Calculated properties

Calculations on the (100) surface of Ti2RuCoSi2 (Pmn21) (7.6 Å film) with HSEsol yield a calculated band gap of 0.0 eV.
With DFT (r2SCAN), we obtain for Ba₄Pt₄In₂SnPbGe₈ (I4mm) a calculated band gap of 0.0 eV.
Calculations on an Y₆PdBi₂(101̄0) slab (P6̄2m) (14.5 Å thick film) with DFT (r2SCAN) yield a calculated band gap of 0.0 eV.
Calculations on the (0001) surface of Ni3Sn-type La3Al (P63/mmc) (13.4 Å film) with DFT (r2SCAN) yield a calculated band gap of 0.0 eV. In experiments on bulk La3Al (P63/mmc), the band gap is 0 eV (a metal, no gap).